formula  space group  functional  result  measured
CaC2-type lutetium dicarbide  -  PBE+D3  lattice constant a 3.533 Å; lattice constant c 6.012 Å  a = 3.563, c = 5.964 Å (CaC2 type, 297 K, neutron diffraction)
cesium antimony iodide (Cs₃Sb₂I₉)  #164  DFT (r2SCAN)  lattice constant a 8.543 Å; lattice constant c 10.516 Å  a = 8.435, c = 10.39 Å (diffraction)
KBOC (K₃B₆O₁₀Cl)  #160  DFT-PBE  lattice constant a 10.164 Å; lattice constant c 9.069 Å  a = 10.075, c = 8.864 Å (296 K, diffraction)
CsTmCdTe₃  #63  DFT (r2SCAN)  lattice constant a 4.490 Å; lattice constant b 17.118 Å; lattice constant c 11.778 Å  a = 4.457, b = 16.824, c = 11.696 Å (293 K, diffraction, on the paper's own axes)
ilmenite cobalt titanate  -  DFT-PBE  lattice constant a 5.063 Å; lattice constant c 13.997 Å  a = 5.066, c = 13.918 Å (ilmenite type, 298 K, X-ray diffraction)
Na2WO4  Fd-3m  r2SCAN+D3  lattice constant a 9.035 Å  a = 9.13 Å (298 K, time-of-flight neutron powder diffraction)
tetragonal sodium thioantimonate  -  DFT-PBE  lattice constant a 7.228 Å; lattice constant c 7.386 Å  a = 7.16, c = 7.291 Å (tetragonal, powder, structural analysis from earlier work)
D022 titanium trialuminide  -  BEEF-vdW  lattice constant a 3.839 Å; lattice constant c 8.599 Å  a = 3.854, c = 8.584 Å (DO22, powder diffraction)
yttrium tetraboride (YB₄)  #127  DFT-PBEsol  lattice constant a 7.063 Å; lattice constant c 3.990 Å  a = 7.086, c = 4.012 Å (tetragonal)
SrCu₂O₂  #141  r2SCAN+D4  lattice constant a 5.427 Å; lattice constant c 9.791 Å  a = 5.469, c = 9.826 Å (powder)
GdPt  Pnma  B3LYP  lattice constant a 7.243 Å; lattice constant b 4.603 Å; lattice constant c 5.686 Å  a = 7.088, b = 4.499, c = 5.591 Å (polycrystal, diffraction, on the paper's own axes)
antifluorite lithium telluride  -  PBE+D3  lattice constant a 6.349 Å  a = 6.5 Å (fluorite, X-ray diffraction)
CsTmZnTe₃  #63  LAK  lattice constant a 4.456 Å; lattice constant b 17.207 Å; lattice constant c 11.771 Å  a = 4.347, b = 16.712, c = 11.516 Å (153 K, diffraction, on the paper's own axes)
Ti₅Ge₃  #193  DFT (LDA)  lattice constant a 7.431 Å; lattice constant c 5.091 Å  a = 7.552, c = 5.234 Å (Mn5Si3 type (D8_8), X-ray diffraction)
InSb₂S₄Cl  #12  DFT-PBEsol  lattice constant a 19.823 Å; lattice constant b 3.841 Å; lattice constant c 11.413 Å; cell angle β 118.93 degrees  a = 19.877, b = 3.852, c = 11.484 Å (293 K, X-ray diffraction, on the paper's own axes)
rutile (titanium dioxide)  -  hybrid DFT (HSE06)  lattice constant a 4.580 Å; lattice constant c 2.943 Å  a = 4.59, c = 2.96 Å (powder, X-ray diffraction)